Simulation summary

trigonal PbClI in P3m1, 2D form, 2 ML | MS0 (remark: doubtful) | VBM depth below vacuum 6.7 eV
cubic TaW(311) in Fd-3m, d_slab = 7.7 Å | PBEsol | surface energy γ 3.7 J m⁻²
triclinic MgBeSi2AsP3 in P1 | r2SCAN | mean P–neighbor distance (4 nearest neighbors) 2.308 Å
monoclinic PtPdIn(010) in C2/m, d_slab = 8.2 Å | r2SCAN+SOC (remark: doubtful: it includes the strain energy of another functional's geometry) | surface energy γ 1.5 J m⁻²
tetragonal Sc4PdAg3 in P4/mmm | r2SCAN | lattice parameter a 3.366 Å | unit-cell parameter c 13.69 Å | calculated density 6.531 g/cm3 | mean nearest-neighbour distance 2.916 Å | shortest nearest-neighbor distance 2.870 Å
rhombohedral Li2HCl(11-20) in R-3m, d_slab = 5.0 Å | LDA | electron affinity 2.1 eV
HfTaB4 in P6/mmm, (11-20) surface, 9.3 Å film | rMS-RPBEl | work function φ 4.6 eV
tetragonal ThNCl(101) in P4/nmm, d_slab = 10.5 Å | HSE06 | calculated E_gap 3.7 eV; vs expt.: bulk ThNCl (P4/nmm): band gap 3.79 eV (UV-vis diffuse reflectance)